SevenNet-l3i5+D3(BJ) (machine-learned potential) gives ScGa2AlS6 (scandium gallium aluminum sulfide) [R3, no. 146] a Hill shear modulus of 27.95 GPa, a Young's modulus (Voigt–Reuss–Hill average) of 76.18 GPa, an elastic tensor component C11 of 146.4 GPa, an elastic tensor component C12 of 78.17 GPa, an elastic tensor component C13 of 60.41 GPa and an elastic tensor component C33 of 144.1 GPa.
GGA-PBEsol gives GaAlAs2 [P-4m2] (on the lattice of GaAlP2) a Hill shear modulus of 41.45 GPa, a Young's modulus (Voigt–Reuss–Hill average) of 111.0 GPa, an elastic tensor component C11 of 181.5 GPa, an elastic tensor component C12 of 67.23 GPa and an elastic tensor component C13 of 97.46 GPa.
PET-OMat-S (machine-learned potential) gives FePtNi6 intermetallic [Pmm2, no. 25] a Hill shear modulus of 75.94 GPa and a Young's modulus (Voigt–Reuss–Hill average) of 201.0 GPa.
r²SCAN+D3(BJ) predicts that phosphorus trichloride [P6_3, no. 173] has a Hill shear modulus of 3.43 GPa, a Young's modulus (Voigt–Reuss–Hill average) of 8.92 GPa, an elastic tensor component C11 of 11.56 GPa, an elastic tensor component C12 of 4.68 GPa and an elastic tensor component C13 of 6.31 GPa.
GGA-PBEsol predicts that Ga3Sb2As [Imm2, no. 44] has a Hill shear modulus of 33.55 GPa, a Young's modulus (Voigt–Reuss–Hill average) of 83.87 GPa, a Voigt-Reuss-Hill Poisson ratio ν_VRH of 0.250, an empirical Vickers hardness estimate of 5.067 GPa, a longitudinal sound velocity vl (polycrystalline) of 4.276 km/s and a vt (polycrystal) of 2.470 km/s.
GGA-PBEsol gives h-tungsten trioxide [P6/mmm, no. 191] a Hill shear modulus of 116.3 GPa, a Young's modulus (Voigt–Reuss–Hill average) of 288.6 GPa, a structural energy difference relative to the P4/nmm form of 17.18 meV atom⁻¹, a Voigt-Reuss-Hill Poisson ratio ν_VRH of 0.241 and a longitudinal sound velocity vl (polycrystalline) of 7.306 km/s.
PET-MAD-S 1.6 (machine-learned potential) gives rutile (titanium dioxide) a Hill shear modulus of 118.0 GPa, a Young's modulus (Voigt–Reuss–Hill average) of 299.5 GPa, an elastic tensor component C11 of 278.9 GPa, an elastic tensor component C12 of 173.9 GPa, an elastic tensor component C13 of 151.1 GPa and an elastic tensor component C33 of 477.8 GPa. Measurements on TiO2 (P42/mnm) find a shear modulus of 113.6 GPa (rutile, 298 K), a Young's modulus of 293 GPa (rutile), a C11 of 270.1 GPa (rutile), a C12 of 173.3 GPa (rutile, single crystal), a C13 of 149 GPa (rutile, single crystal, 293 K) and a C33 of 480 GPa (rutile, 298 K).
MACE-MPA-0 (machine-learned potential) gives ordered Si0.5Ge0.5O2 [Cmmm, no. 65] a Hill shear modulus of 166.9 GPa, a Young's modulus (Voigt–Reuss–Hill average) of 408.4 GPa, a Voigt-Reuss-Hill Poisson ratio ν_VRH of 0.223, a longitudinal sound velocity vl (polycrystalline) of 9.548 km/s, a vt (polycrystal) of 5.700 km/s and an elastic-constant Debye temperature TD of 907.3 K.
PET-OMat-S+D3(BJ) (machine-learned potential) gives elpasolite cesium sodium indium chloride a Hill shear modulus of 13.10 GPa, a Young's modulus (Voigt–Reuss–Hill average) of 32.79 GPa, an elastic tensor component C11 of 42.52 GPa, an elastic tensor component C12 of 11.72 GPa, an elastic tensor component C44 of 11.76 GPa and a Voigt-Reuss-Hill Poisson ratio ν_VRH of 0.251.
MACE-MPA-0 (machine-learned potential) gives ordered Zr0.2Hf0.8N [I4/m, no. 87] a Hill shear modulus of 128.0 GPa, a Young's modulus (Voigt–Reuss–Hill average) of 332.4 GPa, an elastic tensor component C11 of 480.8 GPa, an elastic tensor component C12 of 184.9 GPa, an elastic tensor component C13 of 160.6 GPa and an elastic tensor component C33 of 503.4 GPa.
r²SCAN predicts that NaMgBi intermetallic [P4/nmm, no. 129] has a Hill shear modulus of 15.63 GPa, a Young's modulus (Voigt–Reuss–Hill average) of 39.16 GPa, an elastic tensor component C11 of 62.74 GPa, an elastic tensor component C12 of 4.78 GPa and an elastic tensor component C13 of 13.57 GPa.
r²SCAN predicts that Ca3VO4 (calcium vanadium oxide) [Pm-3m, no. 221] has a Hill shear modulus of 89.21 GPa, a Young's modulus (Voigt–Reuss–Hill average) of 217.8 GPa, a maximum local spin moment of 2.336 μB, a Voigt-Reuss-Hill Poisson ratio ν_VRH of 0.221, a longitudinal sound velocity vl (polycrystalline) of 8.059 km/s and a vt (polycrystal) of 4.824 km/s.
PBE+D3(BJ) gives rhombohedral tungsten disulfide a Hill shear modulus of 48.86 GPa, a Young's modulus (Voigt–Reuss–Hill average) of 117.5 GPa, an elastic tensor component C11 of 255.1 GPa, an elastic tensor component C12 of 55.00 GPa and an elastic tensor component C13 of 15.14 GPa. As measured, WS2 (P63/mmc) has a Young's modulus of 302.4 GPa (monolayer).
MACE-MPA-0 (machine-learned potential) predicts that In4As3P [P-43m] has a Hill shear modulus of 22.53 GPa, a Young's modulus (Voigt–Reuss–Hill average) of 59.68 GPa, an elastic tensor component C11 of 74.22 GPa, an elastic tensor component C12 of 48.02 GPa, an elastic tensor component C44 of 32.38 GPa and a Voigt-Reuss-Hill Poisson ratio ν_VRH of 0.325.
SevenNet-0 (machine-learned potential) predicts that K2VNbO6 [P4/mmm] has a Hill shear modulus of 99.55 GPa, a Young's modulus (Voigt–Reuss–Hill average) of 250.4 GPa, an elastic tensor component C11 of 337.4 GPa, an elastic tensor component C12 of 80.87 GPa, an elastic tensor component C13 of 87.38 GPa and an elastic tensor component C33 of 364.9 GPa.
PET-OMat-S (machine-learned potential) predicts that NaScZn4As4 (sodium scandium zinc arsenide) [P2/m, no. 10] has a Hill shear modulus of 34.22 GPa, a Young's modulus (Voigt–Reuss–Hill average) of 85.94 GPa, a Voigt-Reuss-Hill Poisson ratio ν_VRH of 0.256, a longitudinal sound velocity vl (polycrystalline) of 4.480 km/s, a vt (polycrystal) of 2.567 km/s and an elastic-constant Debye temperature TD of 312.2 K.
DFT-LDA gives orthorhombic GeS [Pnma] a Hill shear modulus of 32.89 GPa, a Young's modulus (Voigt–Reuss–Hill average) of 79.44 GPa and a Voigt-Reuss-Hill Poisson ratio ν_VRH of 0.208.
SevenNet-0 (machine-learned potential) predicts that IrRuNi2Si4 (iridium ruthenium nickel silicide) [Pm, no. 6] has a Hill shear modulus of 50.32 GPa and a Young's modulus (Voigt–Reuss–Hill average) of 138.7 GPa.
GGA-PBEsol predicts that Rb4ZrSe4 (rubidium zirconium selenide) [P-43m, no. 215] (fixed Rb4TiSe4 cell) has a Hill shear modulus of 8.34 GPa, a Young's modulus (Voigt–Reuss–Hill average) of 22.07 GPa, an elastic tensor component C11 of 38.41 GPa, an elastic tensor component C12 of 12.12 GPa and an elastic tensor component C44 of 6.09 GPa.
GGA-PBEsol gives YScN2 (yttrium scandium nitride) [P4/mmm, no. 123] (remark: doubtful) a Hill shear modulus of 139.2 GPa, a Young's modulus (Voigt–Reuss–Hill average) of 334.2 GPa, an elastic tensor component C11 of 370.0 GPa, an elastic tensor component C12 of 93.11 GPa, an elastic tensor component C13 of 91.39 GPa and an elastic tensor component C33 of 380.4 GPa.
r²SCAN+D3(BJ) predicts that rock-salt cesium chloride has a Hill shear modulus of 6.29 GPa, a Young's modulus (Voigt–Reuss–Hill average) of 16.65 GPa, an elastic tensor component C11 of 38.40 GPa, an elastic tensor component C12 of 4.27 GPa and an elastic tensor component C44 of 2.73 GPa. When CsCl (CsCl structure, Pm-3m) is measured, the shear modulus is 9.91 GPa (polycrystal, 298 K, Voigt-Reuss-Hill average of single-crystal constants, from single-crystal elastic constants). When CsCl (cubic, Pm-3m) is measured, the Young's modulus is 25 GPa (293 K, polycrystal average from single-crystal data).
WC predicts that B3 titanium carbide has a Hill shear modulus of 34.51 GPa, a Young's modulus (Voigt–Reuss–Hill average) of 97.12 GPa, an elastic tensor component C11 of 196.1 GPa, an elastic tensor component C12 of 163.6 GPa and an elastic tensor component C44 of 56.80 GPa. When TiC (Fm-3m) is measured, the shear modulus is 188 GPa (isotropic average) and the Young's modulus is 462 GPa (298 K).
PET-OMat-S (machine-learned potential) gives Ir3PtGeSi3 [Pm, no. 6] a Hill shear modulus of 80.46 GPa and a Young's modulus (Voigt–Reuss–Hill average) of 211.8 GPa.
MACE-MPA-0 (machine-learned potential) predicts that rutile hafnium oxide has a Hill shear modulus of 103.4 GPa, a Young's modulus (Voigt–Reuss–Hill average) of 266.6 GPa, an elastic tensor component C11 of 265.3 GPa, an elastic tensor component C12 of 176.9 GPa, an elastic tensor component C13 of 148.2 GPa and an elastic tensor component C33 of 455.3 GPa. Measurements on HfO2 (P21/c) find a shear modulus of 109.2 GPa (powder, sonic resonance at room temperature). Measurements on HfO2 (phase not stated) find a Young's modulus of 220 GPa.
GGA-PBEsol predicts that Mg5ZnO6 (magnesium zinc oxide) [P4/mmm, no. 123] has a Hill shear modulus of 115.8 GPa, a Young's modulus (Voigt–Reuss–Hill average) of 281.6 GPa, an elastic tensor component C11 of 330.7 GPa, an elastic tensor component C12 of 61.75 GPa and an elastic tensor component C13 of 102.8 GPa.
PBE+D3 gives bismuth monotelluride [P-3m1, no. 164] a Hill shear modulus of 23.73 GPa, a Young's modulus (Voigt–Reuss–Hill average) of 58.46 GPa, an elastic tensor component C11 of 78.23 GPa, an elastic tensor component C12 of 19.84 GPa, an elastic tensor component C13 of 24.12 GPa and an elastic tensor component C33 of 44.17 GPa.
MACE-MPA-0 (machine-learned potential) gives double perovskite InNaCs2F6 a Hill shear modulus of 17.59 GPa, a Young's modulus (Voigt–Reuss–Hill average) of 44.55 GPa, an elastic tensor component C11 of 50.36 GPa, an elastic tensor component C12 of 22.39 GPa, an elastic tensor component C44 of 20.51 GPa and a Voigt-Reuss-Hill Poisson ratio ν_VRH of 0.266.
PET-OMat-S (machine-learned potential) predicts that AlWCo4 [F-43m] has a Hill shear modulus of 96.58 GPa, a Young's modulus (Voigt–Reuss–Hill average) of 253.1 GPa, an elastic tensor component C11 of 324.4 GPa, an elastic tensor component C12 of 171.7 GPa, an elastic tensor component C44 of 113.0 GPa and a Voigt-Reuss-Hill Poisson ratio ν_VRH of 0.310.
MACE-MPA-0 (machine-learned potential) gives BiRuO3 (bismuth ruthenium oxide) [R3m, no. 160] a Hill shear modulus of 42.71 GPa, a Young's modulus (Voigt–Reuss–Hill average) of 114.3 GPa, an elastic tensor component C11 of 179.8 GPa, an elastic tensor component C12 of 97.81 GPa, an elastic tensor component C13 of 85.42 GPa and an elastic tensor component C33 of 163.1 GPa.
MACE-MPA-0 (machine-learned potential) predicts that Al2PAs [R3m] has a Hill shear modulus of 39.02 GPa, a Young's modulus (Voigt–Reuss–Hill average) of 102.4 GPa, an elastic tensor component C11 of 152.0 GPa, an elastic tensor component C12 of 64.47 GPa, an elastic tensor component C13 of 55.80 GPa and an elastic tensor component C33 of 162.3 GPa.
rev-vdW-DF2 gives GaSBr [Pmmn, no. 59] a Hill shear modulus of 20.06 GPa, a Young's modulus (Voigt–Reuss–Hill average) of 48.44 GPa and a Voigt-Reuss-Hill Poisson ratio ν_VRH of 0.208.
SevenNet-l3i5 (machine-learned potential) predicts that Hf2TaC3 (hafnium tantalum carbide) [P-3m1, no. 164] has a Hill shear modulus of 168.2 GPa, a Young's modulus (Voigt–Reuss–Hill average) of 416.6 GPa, an elastic tensor component C11 of 477.0 GPa, an elastic tensor component C12 of 147.5 GPa, an elastic tensor component C13 of 167.6 GPa and an elastic tensor component C33 of 472.8 GPa.